InAlSb2 in P-4m2, (001) in-plane biaxial strain of -1.5% by PET-OMAD-S (machine-learned potential) → atomic volume 31.3 Å³ per atom
PtAu in P4/mmm by DFT-PBEsol → GH 41.31 GPa, E_VRH 116.9 GPa, highest phonon frequency at q = 0 for the cell used in the calculation 175.9 cm-1, ΔE_mix vs. Fm-3m Pt and Fm-3m Au 83.70 meV/atom, Poisson's ratio (Voigt–Reuss–Hill average) 0.414, polycrystalline P-wave velocity 3.722 km s⁻¹
B1 HfC by DFT-r2SCAN → bulk resistivity at room temperature 13.1 uOhm cm [lab value: resistivity 40 μΩ cm (cubic, 293 K)]
Ga3AlAs4 in I-42m by DFT (LDA) → atomic volume 22.3 Å³ per atom
α-Ti in P63/mmc, (0001) in-plane biaxial strain of -0.8% by DFT-r2SCAN → ab-plane ρ × λ 13.51 10⁻¹⁶ Ω m², ρλ along the c-axis 10.18 10⁻¹⁶ Ω m², strain energy Es 1.610 meV/atom, ⟨σ∥⟩ (tension positive) -1.830 GPa
α-Al, ε = +2% along [001], all other strain components zero by DFT-PBEsol → phonon contribution to the basal-plane electrical resistivity at 300 K 2.534 uOhm cm, ρph(300 K) along c 2.482 uOhm cm, e-ph coupling constant 0.440, mean free path le of conduction electrons at 300 K 21.32 nm [lab value: unstrained Al (Fm-3m): resistivity 2.7 μΩ cm, resistivity 2.65 μΩ cm (293 K), electron–phonon coupling constant 0.4]
InAl3P2As2 in P-4m2 by PET-OMAD-S (machine-learned potential) → atomic volume 22.8 Å³ per atom
fluorite-type LuH2 by DFT-PBEsol → density 9.615 g/cc, avg. NN distance rNN 2.149 angstrom, unit-cell parameter a 4.963 angstrom, ⟨dNN⟩ (Lu site, 8-fold coordination) 2.149 angstrom [lab value: density 9.22 g/cm³ (fluorite), a = 5.033 Å (fluorite type)]
L10 PdZn in P4/mmm by DFT-r2SCAN → atomic volume 13.9 Å³ per atom [lab value: volume 14.06 Å³/atom (diffraction)]
BaAlGeH in P3m1 by PET-OMAD-S (machine-learned potential) → atomic volume 20.8 Å³ per atom [lab value: volume 21.32 Å³/atom (300 K, diffraction)]
zincblende InP, +1% uniaxial deformation along [111] by DFT (LDA) → atomic volume 25.2 Å³ per atom [lab value: unstrained InP (F-43m): volume 25.27 Å³/atom (diffraction)]
CoPtIrAl3 in P4mm by DFT-PBE → density of states within about 0.2 eV of the Fermi energy 0.355 states/eV per atom
InB2N3 in P3m1 by DFT (LDA) → atomic volume 8.5 Å³ per atom
B1 TaC by DFT-PBEsol → unit-cell parameter a 4.440 angstrom, density 14.65 g/cc, avg. NN distance rNN 2.220 angstrom, average distance from Ta to its 6 nearest neighbors 2.220 angstrom [lab value: a = 4.446 Å (NaCl type (B1)), density 14.53 g/cm³ (NaCl type, theoretical density)]
wurtzite MgSe, under 6 GPa by DFT-PBEsol → softest optical mode frequency at q = 0 (negative if unstable) 41.69 cm-1, average κL at 300 K 4.340 W m-1 K-1, lattice thermal conductivity κ⊥ (normal to c) at 300 K 3.834 W m-1 K-1, Tr(κL)/3 at 300 K with zero isotopic mass variance 4.416 W m-1 K-1
otavite (CdCO3), +1.5% uniaxial deformation along [0001] by PET-OMAD-S (machine-learned potential) → average κL at 300 K 3.623 W m-1 K-1, lattice thermal conductivity κ⊥ (normal to c) at 300 K 3.679 W m-1 K-1, c-axis lattice thermal conductivity at 300 K 3.509 W m-1 K-1, Tr(κL)/3 at 300 K with zero isotopic mass variance 3.659 W m-1 K-1
cubic LiI, under 2 GPa by DFT-PBEsol → atomic volume 23.9 Å³ per atom [lab value: LiI (Fm-3m) at ambient pressure: volume 27.00 Å³/atom (diffraction)]
ZnTe in F-43m, (001) in-plane biaxial strain of -3.6% by Stillinger-Weber (force field) → atomic volume 27.5 Å³ per atom [lab value: unstrained ZnTe (F-43m): volume 28.08 Å³/atom (diffraction)]
Cd4TeSe3 in P-43m by DFT-PBEsol → atomic volume 29.7 Å³ per atom
SrGaSiH in P3m1 by DFT-PBE → atomic volume 19.2 Å³ per atom [lab value: volume 19.00 Å³/atom (diffraction)]
La3ScP4 in Pm-3m by PET-OMAD-S (machine-learned potential) → bulk modulus B0 63 GPa
WRu2Al in Fm-3m by DFT-r2SCAN → C44 127.6 GPa, Drude plasma energy ħω_p averaged over directions 4.023 eV, directionally averaged resistivity–mean free path product 9.053 10⁻¹⁶ Ω m², Poisson's ratio (Voigt–Reuss–Hill average) 0.405
L12 Pt3Cu in Pm-3m by DFT-PBEsol → density 18.99 g/cc, avg. NN distance rNN 2.717 angstrom, unit-cell parameter a 3.842 angstrom, ⟨dNN⟩ (Pt site, 12-fold coordination) 2.717 angstrom
C in R-3m by rev-vdW-DF2 → energy per atom referenced to the P63/mmc structure 4.74 meV/atom
TaGa3 in I4/mmm, +2.4% biaxial (001) strain at constant perpendicular cell length by PET-MAD-S 1.6 (machine-learned potential) → strain energy Es 16.10 meV/atom, ⟨σ∥⟩ (tension positive) 6.504 GPa
antifluorite Na2Te, ε = -3% along [001], all other strain components zero by DFT (LDA) → calculated min. direct gap 1.986 eV
famatinite Cu3SbS4 in I-42m by DFT-PBEsol (remark: doubtful) → phonon contribution to the basal-plane electrical resistivity at 300 K 68.34 uOhm cm, ρph(300 K) along c 105.1 uOhm cm, e-ph coupling constant 0.257, mean free path le of conduction electrons at 300 K 6.685 nm
Nb2MoRu in P4/mmm by PET-MAD-S 1.6 (machine-learned potential) → atomic volume 16.3 Å³ per atom
CuAu-type NbIr by DFT-r2SCAN → density of states within about 0.2 eV of the Fermi energy 0.755 states/eV per atom, ⟨vF⟩ 6.568 10⁵ m/s, Drude plasma energy ħω_p averaged over directions 7.874 eV, ab-plane unscreened plasma frequency 7.913 eV, free-carrier plasma energy in the c direction 7.794 eV, directionally averaged resistivity–mean free path product 5.964 10⁻¹⁶ Ω m²
Ba2CuO2Cl in R-3m, +1.5% uniaxial strain along [0001] by DFT-HSE06 → calculated min. direct gap 3.986 eV
TiTaW2 in P4mm by DFT-r2SCAN → density of states within about 0.2 eV of the Fermi energy 1.097 states/eV per atom, ⟨vF⟩ 4.290 10⁵ m/s, Drude plasma energy ħω_p averaged over directions 6.400 eV, ab-plane unscreened plasma frequency 6.876 eV, free-carrier plasma energy in the c direction 5.322 eV, directionally averaged resistivity–mean free path product 6.134 10⁻¹⁶ Ω m²
GeSiC2 in R3m, (0001) in-plane biaxial strain of +3% by DFT-PBEsol → softest optical mode frequency at q = 0 (negative if unstable) 161.7 cm-1, average κL at 300 K 125.7 W m-1 K-1, lattice thermal conductivity κ⊥ (normal to c) at 300 K 143.4 W m-1 K-1, Tr(κL)/3 at 300 K with zero isotopic mass variance 157.4 W m-1 K-1